1. trigonal Ge2I6Pb (P-31m): r2SCAN+rVV10 V/N 38.0 A^3/atom
2. orthorhombic Bi2La2O12Ti3 (Aea2): r²SCAN V/N 12.9 A^3/atom
3. orthorhombic BRuTa (Pmma): r2SCAN+rVV10 V/N 12.0 A^3/atom
4. Aurivillius-phase SrBi2Ta2O9 (Cmc21): r2SCAN+rVV10 V/N 13.6 A^3/atom; vs experiment: volume 13.65 Å³/atom (diffraction)
5. orthorhombic CHfNb (Pmn2_1): r²SCAN V/N 15.2 A^3/atom
6. GaAlO3 (R32): HSE V/N 9.0 A^3/atom
7. In2Ga4O9 (P-1): r2SCAN+rVV10 V/N 11.6 A^3/atom
8. triclinic O16PbTi7 (P1): r2SCANh V/N 11.1 A^3/atom
9. monoclinic thallium carbonate (Tl2CO3) (C2/m): r2SCAN+rVV10 V/N 17.1 A^3/atom
10. cubic Al4As3Sb (P-43m): r2SCAN+rVV10 V/N 24.3 A^3/atom
11. tetragonal As2Ba2PPt4 (I-4m2): r²SCAN V/N 21.3 A^3/atom
12. tetragonal dimolybdenum nitride, without spin polarization: r²SCAN V/N 12.0 A^3/atom; vs experiment: Mo2N (I41/amd): volume 11.76 Å³/atom (diffraction)